{"formula": "Cs2K2OI2", "sg": "I4/mmm", "xc": "r2SCAN meta-GGA", "remark": "doubtful", "directionally averaged hole effective mass (harmonic mean) [m_e]": 3.201}
{"formula": "CaInFeF6", "sg": "P3m1", "xc": "r²SCAN+rVV10", "remark": "doubtful", "electron effective mass m* [m_e]": 8.25}
{"formula": "B1 Cu3 La1", "sg": "Pm3̄m, #221", "xc": "HSE06 hybrid DFT", "B0 [GPa]": 103}
{"formula": "TaMoNiPt", "sg": "Pmmm", "xc": "DFT (PBEsol)", "remark": "without LO-TO splitting", "maximum zone-center phonon frequency (no LO-TO splitting) [cm^-1]": 234}
{"formula": "wurtzite BN", "xc": "r2SCAN meta-GGA", "mean atomic volume [Å^3/atom]": 6, "experiment": "BN (F-43m): volume = 5.91 Å³/atom (diffraction)"}
{"formula": "HfPdIn", "sg": "Cmcm", "xc": "MACE-MPA-0 (machine-learned potential)", "modulus of rigidity (Hill average) [GPa]": 38.45, "E_Hill [GPa]": 103.5, "Poisson's ratio (Voigt–Reuss–Hill average)": 0.346, "polycrystalline P-wave velocity [km/s]": 3.760, "shear sound speed (polycrystalline) [km/s]": 1.825, "elastic-constant Debye temperature TD [K]": 228.1}
{"formula": "O8 Pt1 S1 Se1", "sg": "Cm, #8", "case": "+1.6% biaxial (010) strain at constant perpendicular cell length", "xc": "HSE06+D3(BJ)", "calculated smallest direct gap [eV]": 3.654}
{"formula": "Al1 Ba1 Ga1 Se4", "sg": "Ama2, #40", "case": "ε = +3% along [001], all other strain components zero", "xc": "PET-OMat-S+D3(BJ) (machine-learned potential)", "E_strained − E_unstrained [meV per atom]": 5.860, "σ_uniaxial (tensile > 0) [GPa]": 2.169}